Y3LuS4Te2 (space group P1, No. 1), Cm atomic arrangement by r2SCAN => cell parameter a 6.767 Å, b-axis lattice constant 6.766 Å, unit-cell edge length c 7.505 Å, crystal density 4.603 g/cm3, mean nearest-neighbour (NN) spacing 2.762 Å
C5H5NO3S (space group P21/c, No. 14), pressure: 3 GPa by HSE06+D3 => cell parameter a 5.008 Å, b-axis lattice constant 14.65 Å, unit-cell edge length c 7.620 Å, crystal density 2.031 g/cm3, mean nearest-neighbour (NN) spacing 1.189 Å, minimum first-shell distance around O 1.436 Å [observed: C5H5NO3S (P21/c): a = 5.428 Å (single crystal, 298 K, single-crystal X-ray diffraction, on the paper's own axes)]
YSc6InN8 (space group C2/m, No. 12), biaxially strained by +3% in the (001) plane by r2SCAN => cell parameter a 10.57 Å, b-axis lattice constant 4.735 Å, unit-cell edge length c 9.036 Å, crystal density 4.827 g/cm3, mean nearest-neighbour (NN) spacing 2.241 Å, minimum first-shell distance around In 2.221 Å
LiMgPtSb (space group F-43m, No. 216) by r2SCAN => cell parameter a 6.480 Å, crystal density 8.497 g/cm3, mean nearest-neighbour (NN) spacing 2.806 Å [observed: a = 6.308 Å (filled zincblende type)]
C2H6ISb (space group Pbca, No. 61) by HSE06+D3 => cell parameter a 6.704 Å, b-axis lattice constant 10.87 Å, unit-cell edge length c 16.77 Å, crystal density 3.031 g/cm3, mean nearest-neighbour (NN) spacing 1.369 Å
Zr3Au (space group P4/mmm) by r2SCAN => cell parameter a 3.244 Å, unit-cell edge length c 8.199 Å, crystal density 9.059 g/cm3, mean nearest-neighbour (NN) spacing 3.031 Å
Ta3W3Mo2 (space group Immm, No. 71), -2.4% uniaxial strain parallel to [001] by r2SCAN => cell parameter a 3.222 Å, b-axis lattice constant 4.605 Å, unit-cell edge length c 17.66 Å, crystal density 16.30 g/cm3, mean nearest-neighbour (NN) spacing 2.703 Å, minimum first-shell distance around Ta 2.739 Å
CuHg2AlSe4 (space group Cm, No. 8) by r2SCAN => cell parameter a 15.44 Å, b-axis lattice constant 4.111 Å, unit-cell edge length c 7.145 Å, crystal density 6.601 g/cm3, mean nearest-neighbour (NN) spacing 2.458 Å, conventional unit cell angle β 116.3 °
Fe5Ge2 (space group Ibam), +1% biaxial strain in the (001) plane by PBEsol => cell parameter a 5.719 Å, b-axis lattice constant 11.25 Å, unit-cell edge length c 5.208 Å, crystal density 8.416 g/cm3, mean nearest-neighbour (NN) spacing 2.444 Å, minimum first-shell distance around Fe 2.438 Å
C40 CrSi2 (space group P6222), +0.5% uniaxial strain along [0001] by r2SCAN => cell parameter a 4.362 Å, unit-cell edge length c 6.348 Å, crystal density 5.152 g/cm3, mean nearest-neighbour (NN) spacing 2.461 Å, minimum first-shell distance around Cr 2.463 Å, maximum distance from Cr to its first-shell neighbors 2.523 Å [observed: unstrained CrSi2 (C40, P6222): a = 4.42, c = 6.35 Å, density 4910 kg/m³]
MgTi2TaO6 (space group R3), +1.6% biaxial strain in the (0001) plane by r2SCAN => cell parameter a 5.244 Å, unit-cell edge length c 13.59 Å, crystal density 6.111 g/cm3, mean nearest-neighbour (NN) spacing 2.020 Å, minimum first-shell distance around O 1.979 Å, maximum distance from O to its first-shell neighbors 2.162 Å
Ir3RuO8 (space group Immm, No. 71), +2% uniaxial strain parallel to [100] by r2SCAN => cell parameter a 6.423 Å, b-axis lattice constant 6.303 Å, unit-cell edge length c 6.302 Å, crystal density 10.49 g/cm3, mean nearest-neighbour (NN) spacing 1.952 Å, minimum first-shell distance around Ru 1.946 Å
CdZn2SeTe2 (space group P3m1, No. 156), +0.75% uniaxial strain parallel to [11-20] by HSE06 => cell parameter a 4.330 Å, unit-cell edge length c 10.70 Å, crystal density 5.490 g/cm3, mean nearest-neighbour (NN) spacing 2.629 Å, minimum first-shell distance around Se 2.589 Å, maximum distance from Se to its first-shell neighbors 2.649 Å
Ga3AlTeSe3 (space group P3m1, No. 156) by HSE06+D3 => cell parameter a 3.838 Å, unit-cell edge length c 33.35 Å, crystal density 4.690 g/cm3, mean nearest-neighbour (NN) spacing 2.488 Å, minimum first-shell distance around Al 2.468 Å, maximum distance from Al to its first-shell neighbors 2.603 Å
FeV2S6 (space group C2/m) by r2SCAN+D3(BJ) => cell parameter a 14.83 Å, b-axis lattice constant 3.182 Å, unit-cell edge length c 6.877 Å, crystal density 3.829 g/cm3, mean nearest-neighbour (NN) spacing 2.252 Å, conventional unit cell angle β 110.7 °
CoAgAl2 (space group Fm-3m, No. 225), pressure: 10 GPa by r2SCAN => cell parameter a 5.895 Å, crystal density 7.158 g/cm3, mean nearest-neighbour (NN) spacing 2.553 Å, minimum first-shell distance around Al 2.553 Å, maximum distance from Al to its first-shell neighbors 2.553 Å, relative change in volume ΔV/V_0 -5.680 %
Au2CuAgIn4Te8 (space group Amm2, No. 38), biaxially strained by +2% in the (001) plane by r2SCAN => cell parameter a 9.205 Å, b-axis lattice constant 9.221 Å, unit-cell edge length c 12.47 Å, crystal density 6.415 g/cm3, mean nearest-neighbour (NN) spacing 2.729 Å, minimum first-shell distance around Ag 2.766 Å
YRhH6 (space group R-3m, No. 166), -1% uniaxial strain parallel to [0001] by HSE06 => cell parameter a 4.420 Å, unit-cell edge length c 11.46 Å, crystal density 5.083 g/cm3, mean nearest-neighbour (NN) spacing 1.727 Å, minimum first-shell distance around H 1.627 Å, maximum distance from H to its first-shell neighbors 1.627 Å
Sr4NbSb3O14 (space group Cm), -1% biaxial strain in the (001) plane by PBEsol => cell parameter a 27.18 Å, b-axis lattice constant 3.915 Å, unit-cell edge length c 5.721 Å, crystal density 5.634 g/cm3, mean nearest-neighbour (NN) spacing 2.038 Å, minimum first-shell distance around O 1.888 Å
Ga5N3P2 (space group R3m, No. 160) by r2SCAN => cell parameter a 3.449 Å, unit-cell edge length c 42.75 Å, crystal density 5.120 g/cm3, mean nearest-neighbour (NN) spacing 2.047 Å
C8H2I4O4 (space group C2/m, No. 12), pressure: 4.5 GPa by HSE06+D3 => cell parameter a 7.525 Å, b-axis lattice constant 11.53 Å, unit-cell edge length c 6.315 Å, crystal density 4.070 g/cm3, mean nearest-neighbour (NN) spacing 1.414 Å, mean radius of the first coordination shell around the iodine site 2.049 Å
WNb3S7Te (space group Pm, No. 6) by r2SCAN+rVV10 => cell parameter a 5.787 Å, b-axis lattice constant 3.346 Å, unit-cell edge length c 12.60 Å, crystal density 5.547 g/cm3, mean nearest-neighbour (NN) spacing 2.469 Å, conventional unit cell angle β 90.35 °
tetragonal CHN, pressure: 2 GPa by HSE06+D3 => cell parameter a 4.045 Å, unit-cell edge length c 4.190 Å, crystal density 1.309 g/cm3, mean nearest-neighbour (NN) spacing 1.105 Å, minimum first-shell distance around H 1.083 Å, maximum distance from H to its first-shell neighbors 1.083 Å [observed: CHN (phase I (tetragonal, high-temperature), I4mm) at ambient pressure: a = 4.63, c = 4.34 Å (diffraction)]
Hf5Mn4Cu (space group P4/mmm, No. 123), -2.4% uniaxial strain parallel to [110] by PBEsol => cell parameter a 3.113 Å, unit-cell edge length c 15.90 Å, crystal density 12.68 g/cm3, mean nearest-neighbour (NN) spacing 2.661 Å, minimum first-shell distance around Mn 2.622 Å, maximum distance from Mn to its first-shell neighbors 2.750 Å
GeCl2Br2 (space group C2/c, No. 15) by HSE06+D3 => cell parameter a 12.17 Å, b-axis lattice constant 5.801 Å, unit-cell edge length c 11.43 Å, crystal density 2.812 g/cm3, mean nearest-neighbour (NN) spacing 2.179 Å, conventional unit cell angle β 117.3 °
ordered Hf0.75Ti0.25Fe2 (space group R3m, No. 160), biaxially strained by +1.5% in the (10-10) plane by PBEsol (remark: doubtful) => cell parameter a 4.803 Å, unit-cell edge length c 24.01 Å, crystal density 10.56 g/cm3, mean nearest-neighbour (NN) spacing 2.535 Å, minimum first-shell distance around Hf 2.796 Å, maximum distance from Hf to its first-shell neighbors 3.026 Å
La4Co2ZnCd2 (space group Pm), -3% biaxial strain in the (001) plane by r2SCAN => cell parameter a 7.321 Å, b-axis lattice constant 3.741 Å, unit-cell edge length c 8.363 Å, crystal density 7.333 g/cm3, mean nearest-neighbour (NN) spacing 2.735 Å, minimum first-shell distance around Cd 2.876 Å
CoPt2Ni3Si6 (space group P4mm), +0.5% uniaxial strain along [110] by r2SCAN => cell parameter a 3.254 Å, unit-cell edge length c 14.21 Å, crystal density 8.758 g/cm3, mean nearest-neighbour (NN) spacing 2.319 Å, minimum first-shell distance around Co 2.220 Å, maximum distance from Co to its first-shell neighbors 2.447 Å
Y2Co6Al3B (space group P-6m2, No. 187), -2% uniaxial strain parallel to [0001] by PBEsol => cell parameter a 5.209 Å, unit-cell edge length c 6.820 Å, crystal density 6.458 g/cm3, mean nearest-neighbour (NN) spacing 2.307 Å, minimum first-shell distance around B 2.094 Å, maximum distance from B to its first-shell neighbors 2.094 Å
UVC2 (space group Pnma, No. 62), +2.25% uniaxial strain parallel to [001] by r2SCAN => cell parameter a 5.525 Å, b-axis lattice constant 3.165 Å, unit-cell edge length c 10.98 Å, crystal density 10.83 g/cm3, mean nearest-neighbour (NN) spacing 2.155 Å, minimum first-shell distance around C 2.059 Å [observed: UVC2 (Pnma): a = 5.523, b = 3.25, c = 10.714 Å (on the paper's own axes)]
NiAgPd2In2 (space group P3m1, No. 156), biaxially strained by -1% in the (11-20) plane by r2SCAN => cell parameter a 4.469 Å, unit-cell edge length c 5.512 Å, crystal density 10.51 g/cm3, mean nearest-neighbour (NN) spacing 2.671 Å, minimum first-shell distance around Ag 2.711 Å, maximum distance from Ag to its first-shell neighbors 3.151 Å
AsP (space group C2/m) by PBEsol => cell parameter a 6.719 Å, b-axis lattice constant 3.627 Å, unit-cell edge length c 6.300 Å, crystal density 4.818 g/cm3, mean nearest-neighbour (NN) spacing 2.359 Å, conventional unit cell angle β 108.1 °